compound, space group, case, functional, volume [A^3/atom], measured
Sc2SSe2, Immm, -, SCAN, 23.2, -
Ga9NAs8, P31m, under biaxial strain of +0.8% in the (10-10) plane, GFN1-xTB (tight binding), 22.8, -
HfTa2V3C6, P4mm, -, PET-MAD-S 1.6 (machine-learned potential), 10.4, -
LuTaSe4, C2/c, -, N12, 23.3, -
HgInAlTe4, I-4, -, HSE06 hybrid DFT, 34.8, -
GaSbSeTe2, C2/m, -, rVV10, 31.9, -
VTi2SiC4, P3m1, -1% strain applied along the [11-20] axis, PET-OMat-S (machine-learned potential), 12.1, -
ScRhAu2, I4/mmm, -, DFT-LDA, 15.9, -
LaYCN2O2, P3m1, under an applied pressure of 10 GPa, r2SCAN meta-GGA, 14.2, -
Sr2ScPO6, Fm-3m, -, r2SCAN meta-GGA, 11.1, -
In2ScGaN4, R3m, -, GGA-PBEsol, 11.4, -
TaIrRhAl, R3m, -, MACE-MPA-0 (machine-learned potential), 15.0, -
BaRu2BP, I4mm, -, OFR2, 18.4, -
InGa2P3, C2/m, -, r2SCAN+D4, 21.8, -
Y2PtGa3, Cm, -, PET-OMAD-S (machine-learned potential), 19.4, -
A15 V3Pt, -, under biaxial strain of +1.6% in the (001) plane, CHGNet 0.3.0 (machine-learned potential), 14.1, unstrained V3Pt (Pm-3n): volume 13.95 Å³/atom (diffraction)
Be3CdZn2S6, P3m1, -, PET-OMat-S (machine-learned potential), 18.1, -
MgSc2GeO6, P-3m1, under biaxial strain of +0.8% in the (0001) plane, r2SCAN meta-GGA, 11.9, -
NbCr2C2, R-3m, +1.5% strain applied along the [1-100] axis, DFT-LDA, 10.2, -
CdI2-type NiO2, -, -, PET-MAD-S 1.6+D3(BJ) (machine-learned potential), 10.0, -
Li2Mg2TlGaO6, C2, -, GGA-PBEsol, 9.9, -
K2HOCl, P21/m, +1% strain applied along the [001] axis, GGA-PBEsol, 20.6, -
KCuAl2Se4, I-4, -, r2SCAN meta-GGA, 25.1, -
chalcopyrite ZnSnP2, -, under biaxial strain of +2% in the (001) plane, GGA-PBEsol, 22.7, -